formula	symmetry	case	expt.	functional	remark	result
A15 tungsten	-	(111)-oriented surface, 8.4 Å film	W (Im-3m): work function = 4.39 eV (single crystal, (111) face, Smith data set)	r²SCAN	-	workfunction 4.4 eV
wurtzite gallium phosphide	P63mc	-	GaP (F-43m): volume = 20.24 Å³/atom (diffraction)	PET-OMat-S (machine-learned potential)	-	volume per atom 21 Å³ per atom
NiFe	P-6m2	(11-20)-oriented surface, 3.7 Å film	-	GGA-PBE	-	total magnetic moment per atom 1.9 μ_B/atom
Ag2PdO2	Immm	(100)-oriented surface, 9.2 Å film	-	r²SCAN	-	average distance from each atom to its closest neighbor 2.128 Å; vertical distance between the film's topmost and bottommost nuclei 7.437 Å; smallest interatomic separation 1.991 Å
TiO2	Pnma	(010) surface, 7.5 Å film	bulk TiO2 (anatase, I41/amd): smallest direct gap = 3.5 eV	HSE	-	computed minimum vertical band gap 4.855 eV
CsKSe	F-43m	(110) surface, 8.5 Å film	-	WC	doubtful: it includes the strain energy of another functional's geometry	surface energy 0.2 J/m²
WVO4	Cmmm	(010)-oriented surface, 13.7 Å film	-	PET-OMat-S (machine-learned potential)	-	surface energy 0.8 J/m²
YBi2SbS6	Cm	isolated sheet, 2 layers	-	PET-OMAD-S+D3(BJ) (machine-learned potential)	-	energy of cleavage 0.5 J/m²
wurtzite gallium arsenide	P63mc	-	a = 3.989, c = 6.564 Å (powder)	GGA-PBEsol	-	a 4.010 Å; lattice parameter c 6.609 Å
Mg5ZnO6	C2/m	neutral O vacancy (next to 4 Mg and 2 Zn), 24-atom cell, from the pure elements	-	r²SCAN	-	formation energy 6.2 eV
PtPdSi2	Pmc21	(010) surface, 6.0 Å film	-	GGA-PBE	-	workfunction 5.0 eV
Hf4AgCu	C2/m	(100)-oriented surface, 22.7 Å film	-	DFT-LDA	doubtful: it includes the strain energy of another functional's geometry	surface energy 3.2 J/m²
ordered GeS0.5Se0.5	P21/m	isolated sheet, 2 layers	GeS0.5Se0.5 (alloy, Pnma): ionisation energy = 5.6 eV (XPS)	WC	-	IP 4.9 eV
CdI2-type hafnium disulfide	-	isolated sheet, 1 layer	-	PBE+D3(BJ)	-	computed minimum vertical band gap 2.073 eV
In4Al3GaAs4Sb4	R3m	-	-	PET-MAD-S 1.6 (machine-learned potential)	-	formation energy -0.3 eV atom⁻¹
Sr4Hf3NbO12	P-1	-	-	SevenNet-0 (machine-learned potential)	-	formation energy -3.2 eV atom⁻¹
Sr2Cu3O4Br2	I4/mmm	-	-	optB86b-vdW	-	spin polarization near E_F 11.27 %
TiTaGe2Si2	F222	-	-	DFT-LDA	-	electronic density of states near the Fermi level (within about 0.4 eV) 0.308 states/eV per atom
orthorhombic zinc germanium nitride	Pna21	(100)-oriented surface, 13.6 Å film	-	DFT-LDA	-	CBM depth below vacuum 4.5 eV
Rh2Cu3Al5	Cm	(010)-oriented surface, 8.2 Å film	-	GGA-PBE	-	workfunction 4.6 eV
Mo2Co2Ni	I4/mmm	(110)-oriented surface, 3.7 Å film	-	GGA-PBEsol	-	average distance from each atom to its closest neighbor 2.374 Å; vertical distance between the film's topmost and bottommost nuclei 2.013 Å; smallest interatomic separation 2.325 Å
tin dioxide (SnO2)	P3221	(0001)-oriented surface, 10.6 Å film	SnO2 (rutile, P42/mnm): ionisation energy = 8.5 eV	PBE+D3	-	IP 7.4 eV
Co5Pd2	R-3m	-	-	PET-OMat-S (machine-learned potential)	-	incompressibility 184 GPa
ordered Sc0.5In0.5N	Pmn21	In_Sc (q = 0) center, 32-atom cell	-	HSEsol	-	computed maximum gap around the Fermi energy 2.272 eV; computed E_LUMO − E_HOMO 2.272 eV
NbMoS4	P-6m2	S_Nb (q = 0) center, 24-atom cell, from the pure elements	-	PET-MAD-S 1.6 (machine-learned potential)	doubtful: it includes the strain energy of another functional's geometry	formation energy 5.6 eV
silver (Ag)	-	(001)-oriented surface, 12.2 Å film	-	GGA-PBEsol	-	electronic density of states near the Fermi level (within about 0.2 eV) 0.278 states/eV per atom
B2 AuZn	-	(110)-oriented surface, 9.0 Å film	-	MACE-MPA-0 (machine-learned potential)	-	surface energy 0.6 J/m²
LaY	R3m	(11-20)-oriented surface, 7.4 Å film	-	GGA-PBE	-	average distance from each atom to its closest neighbor 3.504 Å; vertical distance between the film's topmost and bottommost nuclei 5.689 Å; smallest interatomic separation 3.414 Å
CaZn2Sb2	P-3m1	(11-20)-oriented surface, 6.6 Å film	-	GGA-PBEsol	-	average distance from each atom to its closest neighbor 2.740 Å; vertical distance between the film's topmost and bottommost nuclei 4.860 Å; smallest interatomic separation 2.632 Å
CdCl2	-	neutral Cd vacancy in a sheet, 36-atom cell	-	HSEsol	-	IP 8.8 eV
MgSc4CdAl2	R-3m	Sc_Cd (q = 0) center, 32-atom cell, from the pure elements	-	PET-MAD-S 1.6 (machine-learned potential)	-	formation energy 1.0 eV
Cd2HgZnS2Se2	Aem2	-	-	Stillinger-Weber (force field)	-	incompressibility 63 GPa